Simulation summary

Formula & Symmetry & Case & Theory & Volume [A^3/atom] & lab value \\
\hline
LaNiP & P6$_{3}$/mmc, hexagonal & - & r2SCAN & 19.2 & - \\
Ti$_{4}$GeN$_{2}$ & P6$_{3}$/mmc, hexagonal & - & r2SCAN & 12.6 & - \\
Fe$_{2}$Pd$_{6}$Cu & Fmmm, orthorhombic & - & r2SCAN & 14.1 & - \\
rhombohedral Sb2Se3 & R-3m & - & rev-vdW-DF2 & 27.1 & Sb2Se3 (Pnma): volume = 26.92 Å³/atom (diffraction) \\
YAg$_{8}$Ga$_{7}$O$_{16}$ & P1, triclinic & - & r2SCANh & 14.0 & - \\
Cu$_{24}$Ti$_{4}$OsMo$_{3}$Se$_{32}$ & I$\bar{4}$2m, tetragonal & - & r2SCAN & 22.0 & - \\
Zr$_{2}$Zn$_{3}$Ga & Fmmm, orthorhombic & - & r2SCAN & 17.0 & - \\
calcio-olivine (calcium orthosilicate) & - & - & r2SCAN+rVV10 & 13.6 & volume = 13.81 Å³/atom (diffraction) \\
HfTa$_{3}$N$_{6}$ & P2$_{1}$/m, monoclinic & - & r2SCAN & 10.2 & - \\
PbTm2Se4 & Pnma & - & r2SCAN+rVV10 & 26.6 & - \\
Pd$_{4}$AgGa & C2/m, monoclinic & - & r2SCAN & 15.2 & - \\
stannite Cu$_{2}$CdSiTe$_{4}$ & - & - & r2SCAN & 28.0 & - \\
ZrFeCo & Imma, orthorhombic & no spin & r2SCAN & 13.4 & - \\
(H$_{3}$O)$_{4}$HfIrF$_{12}$ & P$\bar{1}$, triclinic & - & r2SCAN+rVV10 & 9.7 & - \\
joséite-A (Bi$_{4}$TeS$_{2}$) & - & - & rev-vdW-DF2 & 30.4 & - \\
LaNb$_{7}$O$_{12}$ & P2$_{1}$/c, monoclinic & - & HSE06 & 12.3 & - \\
Sr$_{8}$Pt$_{8}$Te$_{7}$SeO$_{48}$ & P312, trigonal & - & r2SCANh & 14.0 & - \\
h-ScRuSi & - & - & r2SCAN+rVV10 & 15.2 & - \\
Sc$_{2}$BiSe & R$\bar{3}$m, rhombohedral & - & r2SCAN+rVV10 & 23.2 & - \\
Ce$_{5}$Si$_{3}$ & P6$_{3}$/mcm, hexagonal & - & r2SCAN & 27.4 & - \\
NiZr$_{2}$Te$_{4}$ & P$\bar{3}$m1, trigonal & - & r2SCAN+rVV10 & 25.4 & - \\
HfGe16Si15S48 & P1 & - & r2SCAN+D4 & 23.7 & - \\
Ni$_{5}$Ir$_{4}$ & I4/mmm, tetragonal & - & r2SCAN & 12.3 & - \\
V$_{2}$RuPt & Cmmm, orthorhombic & - & r2SCAN & 13.8 & - \\